| Crystal | Space group | System | Theory | Remark | Volume [Å3/atom] | observed |
|---|---|---|---|---|---|---|
| As | Pm-3m | - | DFT-r2SCAN | - | 19.8 | As (R-3m): volume = 21.52 Å³/atom (299 K, diffraction) |
| Ga7P3Sb4 | R3m | ε_[0001] = -1%, uniaxial | DFT-PBEsol | - | 24.7 | - |
| Sr2TaSnO6 | P4/mmm | at 5 GPa | DFT (LDA) | - | 13.0 | - |
| TaNbS5 | Pm | - | PET-OMAD-S (machine-learned potential) | - | 23.9 | - |
| LiAlF4 | P-43m | - | DFT-PBEsol | - | 11.8 | - |
| Sb2STe2 | Cm | at 1.5 GPa | SevenNet-0+D3(BJ) (machine-learned potential) | - | 27.5 | - |
| NbP | I41md | - | SevenNet-0 (machine-learned potential) | - | 16.2 | - |
| LaFe4P12 | Im-3 | +2.25% isotropic strain within the (001) plane | MACE-MPA-0 (machine-learned potential) | - | 14.6 | unstrained LaFe4P12 (Im-3): volume = 14.13 Å³/atom (diffraction) |
| 39R-SiC | R3m | - | CHGNet 0.3.0 (machine-learned potential) | - | 10.5 | SiC (P3m1): volume = 10.35 Å³/atom (diffraction) |
| KTiPBr2 | P-6m2 | - | DFT-PBE | - | 29.0 | - |
| FeCo6Pt7 | P4/mmm | -1% isotropic strain within the (001) plane | DFT-PBE | - | 13.5 | - |
| TiO2 | P6222 | - | DFT-r2SCAN | - | 19.7 | TiO2 (P42/mnm): volume = 10.41 Å³/atom (diffraction) |
| ScAlP2 | R-3m | - | DFT-PBE | - | 17.6 | - |
| Na5CoSO2 | P4/mmm | -1% biaxial strain in the (001) plane | MACE-MPA-0 (machine-learned potential) | - | 19.3 | unstrained Na5CoSO2 (P4/mmm): volume = 18.92 Å³/atom (diffraction) |
| Hf2CSi | R-3m | at 2 GPa | DFT-PBE | - | 15.4 | - |
| In4Te5S | Cm | - | SevenNet-l3i5+D3(BJ) (machine-learned potential) | - | 34.0 | - |
| Li8HfO6 | R-3 | - | PET-OMAD-S (machine-learned potential) | - | 8.7 | - |
| NbCrSe2 | P-6m2 | +2% isotropic strain within the (10-10) plane | MACE-MPA-0 (machine-learned potential) | not the ground state | 23.0 | - |
| BN | Fmm2 | - | rVV10 | - | 9.1 | BN (F-43m): volume = 5.91 Å³/atom (diffraction) |
| Sb | Pm-3m | - | DFT (LDA) | - | 28.9 | volume = 31.55 Å³/atom (diffraction) |
| tetragonal perovskite BaTiO3 | - | +2.4% isotropic strain within the (100) plane | PBE+U | - | 13.9 | unstrained BaTiO3 (P4mm): volume = 12.86 Å³/atom (diffraction) |
| SrMgI4 | R-3m | - | PET-MAD-S 1.6 (machine-learned potential) | - | 39.0 | - |
| MoSTe | P3m1 | -1% isotropic strain within the (0001) plane | rVV10 | - | 21.9 | - |
| GeSiO4 | P21/c | ε_[010] = +1%, uniaxial | DFT-PBEsol | - | 8.7 | - |
| wurtzite HgTe | P63mc | - | DFT-PBE | - | 37.3 | HgTe (F-43m): volume = 33.85 Å³/atom (diffraction) |
| SnGe | I-4m2 | +2% uniaxial strain along [110] | DFT-r2SCAN | - | 23.3 | - |
| gray tin (Sn) | - | - | MACE-MPA-0 (machine-learned potential) | - | 35.8 | volume = 34.19 Å³/atom (diffraction) |
| CdHgTe2 | P3m1 | - | DFT (LDA) | - | 33.5 | - |
| Cs2ZrCl3I3 | R3m | - | DFT-PBEsol | - | 38.6 | - |
| BiCuSeO | P4/nmm | ε_[100] = -1.6%, uniaxial | PET-MAD-S 1.6 (machine-learned potential) | - | 17.3 | - |
| ZrHf4N5 | I4/mmm | - | DFT (LDA) | - | 11.2 | - |
| MgZnO2 | Cm | - | rigid-ion Morse (force field) | - | 11.8 | - |